Computed values

RbGaBr2Cl (space group P-1, No. 2) was studied in r2SCAN+D3(BJ)-ATM, where its calculated electronic band gap equals 3.79 eV.

Pb5C2Ge3 (space group Cm, No. 8) was studied in r2SCAN, where its calculated electronic band gap equals 0.00 eV.

Within optPBE-vdW, Ti2VMoN2 (space group Imm2, No. 44) is found to have a calculated electronic band gap of 0.00 eV.

In experiments on ZnS0.4Se0.6 (alloy, F-43m), the band gap is 2.83 eV (film, optical transmittance). Zn5S2Se3 (space group Imm2) was studied in HSE12s, where its calculated electronic band gap equals 2.83 eV.

Within r2SCAN, YSc5WO12 (space group P1, No. 1) (under biaxial strain of +1% in the (001) plane) is found to have a calculated electronic band gap of 3.62 eV.

Within HSE06, Mn2RhGe (space group P4/mmm) is found to have a calculated electronic band gap of 0.00 eV.

RbZnGaBr6 (space group P312, No. 149) (using the RbZnInBr6 cell parameters) was studied in RS-DDH, where its calculated electronic band gap equals 4.79 eV.

Ti3TaIn2 (space group P4/mmm) (at 5 GPa) was studied in r2SCAN, where its calculated electronic band gap equals 0.00 eV.